cubic BaClI (F-43m) | PBE | single-crystal elastic constant C11 39.68 GPa | single-crystal elastic constant C12 13.78 GPa | single-crystal elastic constant C44 -2.28 GPa
monoclinic silver orthovanadate, +3% biaxial strain parallel to (001) | PBE | calculated lowest direct bandgap 1.206 eV
rhombohedral ordered GaTe0.5S0.5 (R-3m) | PBEsol | E_form -0.28 eV/atom
CdCo2O3 (I-4m2) | MACE-MPA-0 (machine-learned potential) (remark: not the ground state) | compression modulus 120 GPa
α-cristobalite-like carbon dioxide | PBE | electron band mass 1.02 mₑ
monoclinic ordered PbI0.25Br1.75 (Cm) | PET-OMAD-S (machine-learned potential) | polycrystalline shear modulus in the Voigt-Reuss-Hill approximation 5.69 GPa | E_VRH 15.31 GPa | VRH Poisson's ratio 0.344 | vL (polycrystal) 2.058 km s⁻¹ | polycrystalline transverse sound velocity 1.002 km s⁻¹ | Debye temperature ΘD from the average sound velocity 100.6 K
TlFeO3 (R-3c) | r2SCAN | mean density of states in a window of roughly ±0.4 eV centred on EF 0.154 states/eV per atom | spin polarization around the Fermi energy -7.32 % | maximum local spin moment 4.170 μ_B
Cd2Sn2SSe3 (R3m) | PET-MAD-S 1.6 (machine-learned potential) | single-crystal elastic constant C44 27.41 GPa
tetragonal ordered Al0.5In0.5Co3N (P4/mmm) | PBE | calculated VBM–CBM gap 0.00 eV
orthorhombic YGa2N3 (Cmcm) | revPBE | calculated lowest direct bandgap 0.701 eV
orthorhombic CrW3C2N2 (Fmm2), -1.2% biaxial strain parallel to (001) | PBE | mean density of states in a window of roughly ±0.2 eV centred on EF 0.384 states/eV per atom | total energy per atom referenced to zero strain 7.936 meV/atom | average in-plane stress (σxx + σyy)/2 (tensile > 0) -11.08 GPa
Co7PtPd6 (P4/mmm) | vdW-DF2 | calculated VBM–CBM gap 0.00 eV
ordered Mg0.5Cd0.5Cl2, atomically thin sheet, uniaxial strain of +4% in the sheet plane, transverse to the shortest primitive vector | LDA | EA 4.17 eV
orthorhombic WRe3O12 (Pmm2) | PBEsol (remark: doubtful) | mean density of states in a window of roughly ±0.4 eV centred on EF 0.338 states/eV per atom
rhombohedral LiAgNb2O6 (R3) | HSE06@PBE | calculated lowest direct bandgap 4.587 eV
Ni3Al4 (C2/m), -1% uniaxial strain along [010] | PBEsol | longest Al–neighbour distance in the first coordination sphere 2.483 Å
gallium arsenide (GaAs), +1% biaxial strain parallel to (001) | r2SCAN | total energy per atom referenced to zero strain 1.595 meV/atom | average in-plane stress (σxx + σyy)/2 (tensile > 0) 1.185 GPa
hexagonal boron phosphide (BP) (P63/mmc), uniaxial strain ε = -0.5% along [1-100] | rev-vdW-DF2 | average transverse strain 0.049 %
orthorhombic ordered Hf0.5Ti0.5C (Cmmm) | PBE (remark: doubtful) | mean Fermi velocity ⟨vF⟩ 5.993 10⁵ m/s
tetragonal Ni6TlAlN2 (P4/mmm), (001)-plane biaxial strain: +2.25%, cell clamped out of plane | r2SCAN | mean density of states in a window of roughly ±0.2 eV centred on EF 0.515 states/eV per atom | total energy per atom referenced to zero strain 15.11 meV/atom | average in-plane stress (σxx + σyy)/2 (tensile > 0) 9.048 GPa
collinsite (Ca2MgH4P2O10) | RPBE+D3 | electron band mass 0.49 mₑ
trigonal ordered Ba0.5Ca0.5Sb2O6 (P-31m) | PBE0@PBE | calculated lowest direct bandgap 5.585 eV
rhombohedral ordered LiCd0.5Zn0.5F3 (R3), uniaxial strain ε = +1.6% along [11-20] | GLLB-SC | calculated lowest direct bandgap 7.315 eV
hexagonal ordered Sn0.5Si0.5O2 (P-6m2) | rigid-ion Morse (force field) | volume per atom 22.5 Å^3/atom
monoclinic Pt4Pd3NiSi8 (Pm), +2% biaxial strain parallel to (001) | MACE-MPA-0 (machine-learned potential) | volume per atom 15.0 Å^3/atom
SiGe (Pmma) | PET-OMAD-S (machine-learned potential) | Debye temperature ΘD from the average sound velocity 404.0 K
marcasite-type osmium diphosphide (Pnnm), uniaxial strain ε = +0.8% along [010] | r2SCAN | lowest optical phonon frequency at Γ (imaginary shown as negative) 156.5 cm^-1
monoclinic ordered Sn0.25Si0.75O2 (C2) | PBEsol | calculated lowest direct bandgap 3.533 eV
tetragonal AlCu (P4/mmm), +1.5% biaxial strain parallel to (001) | vdW-DF-cx | lowest optical phonon frequency at Γ (imaginary shown as negative) 228.8 cm^-1
WZ indium arsenide | PW91 | volume per atom 29.6 Å^3/atom; vs observed: InAs (F-43m): volume = 27.79 Å³/atom (diffraction)
cubic HfZrPtAl (F-43m) | PBE | mean density of states in a window of roughly ±0.2 eV centred on EF 1.608 states/eV per atom | mean Fermi velocity ⟨vF⟩ 2.341 10⁵ m/s
ZnSnO3 (R3c) | PBE (remark: doubtful) | direction-averaged hole mass mh (harmonic mean) 2.403 mₑ